AuScSTe (R3m) by PET-OMAD-S (machine-learned potential) (remark: without LO-TO splitting) → top optical phonon 395 cm-1
ordered In$_{0.2}$Ga$_{0.8}$As (R3m) by GFN1-xTB (tight binding) (remark: without LO-TO splitting) → top optical phonon 256 cm-1
ordered Si$_{0.5}$Ge$_{0.25}$Sn$_{0.25}$ (R3m) by r2SCAN (remark: without LO-TO splitting) → top optical phonon 390 cm-1
LaTe$_3$, two-dimensional (2D) nanosheet, on the lattice of ThTe3 by PBEsol (remark: without LO-TO splitting) → top optical phonon 177 cm-1
rock-salt ScN (Fm$\bar{3}$m), +2.4% biaxial strain in the (001) plane by revPBE (remark: without LO-TO splitting) → top optical phonon 317 cm-1; vs experimental value: ScN (Fm-3m): highest zone-centre phonon = 340.7 cm⁻¹ (film, spectroscopic ellipsometry)
AlZn (P$\bar{6}$m2) by PET-OMAD-S (machine-learned potential) (remark: without LO-TO splitting) → top optical phonon 273 cm-1
WS$_2$, two-dimensional (2D) nanosheet, -0.8% biaxial strain in its plane by PBE (remark: without LO-TO splitting) → top optical phonon 431 cm-1
AlAs (F-43m), on the lattice of AlP by PBEsol (remark: without LO-TO splitting) → top optical phonon 402 cm-1; vs experimental value: unstrained AlAs (zinc blende, F-43m): highest zone-centre phonon = 363 cm⁻¹ (Raman)